NiCO3 (R-3c) by PBE+U -> unit cell dimension a 4.673 angstrom, cell length c 15.021 angstrom [observed: a = 4.598, c = 14.723 Å (calcite type, 299 K, X-ray diffraction)]
monoclinic CaTiSiO5 (C2/c, No. 15) by vdW-DF2 -> volume 12.2 A^3/atom [observed: volume = 11.45 Å³/atom (diffraction)]
BaV2O6·H2O (P212121) by revPBE+D3 -> unit cell dimension a 7.435 angstrom, cell parameter along the b axis 9.031 angstrom, cell length c 9.791 angstrom
rock-salt BaO, with r2SCAN cell and atomic positions by HISS -> calculated minimum vertical gap between the valence and conduction bands 3.89 eV [observed: smallest direct gap = 3.98 eV (NaCl type, single crystal, 2 K, direct gap at X point)]
spinel FeCr2S4 (Fd-3m, No. 227) by HSE06+D3 (remark: D3 may have made this false) -> spin magnetic moment of Fe 3.41 μ_B, spin magnetic moment of Cr 2.78 μ_B [observed: ordered moment = 3.69 μB (for Fe, at 4 K, by neutron diffraction, on a powder), ordered moment = 2.9 μB (for Cr, at 4.2 K, by neutron diffraction, on a powder)]
orthorhombic PbBiO2Cl (Cmcm, No. 63) by DFT (LDA) -> volume 18.4 A^3/atom [observed: volume = 19.49 Å³/atom (diffraction)]
FeI2 (P-3m1) by RPBE -> volume 42.6 A^3/atom
rock-salt AgF (Fm-3m, No. 225) by r2SCAN+D4 -> calculated VBM–CBM gap 0.00 eV [observed: band gap = 2.8 eV (rocksalt, indirect)]
monoclinic CrP4 (chromium phosphide) (C2/c, No. 15) by PBE0 (remark: in its own antiferromagnetic order) -> total magnetic moment per atom 0.00 μB/atom
rhombohedral RbBO2 (R-3c, No. 167) by DFT (r2SCAN) -> heat of formation -2.44 eV atom⁻¹ [observed: formation enthalpy = -971 kJ/mol (298 K)]
Pd2HfIn (Fm-3m) by LAK -> volume 18.4 A^3/atom
trigonal FeBr2 (iron bromide) (P-3m1, No. 164), lattice parameters and atomic positions from r2SCAN+D3 by hybrid DFT (HSE06) (remark: D3 may have made this false; on the structure from r²SCAN+D3, of the electrons alone, at long wavelengths) -> refractive index 1.99, birefringence magnitude 0.214
beta-brass (CuZn) (Pm-3m, No. 221) by optB86b-vdW -> heat of formation -0.09 eV atom⁻¹ [observed: formation enthalpy = -23.45 kJ/mol (β′, 298 K)]
orthorhombic LiGaSe2 (lithium gallium selenide) (Pna21, No. 33) by r2SCAN0 -> volume 23.1 A^3/atom [observed: volume = 22.98 Å³/atom (diffraction)]
orthorhombic Ag8SnSe6 (silver tin selenide) (Pmn21, No. 31) by vdW-DF3-opt2 (remark: it relaxed far from the starting structure) -> volume 22.8 A^3/atom [observed: volume = 22.80 Å³/atom (diffraction)]
monoclinic Ba3V4O13 (barium vanadium oxide) (C2/c, No. 15) by revPBE (remark: it relaxed far from the starting structure; of the electrons alone, at long wavelengths) -> refractive index 1.82, birefringence magnitude 0.0416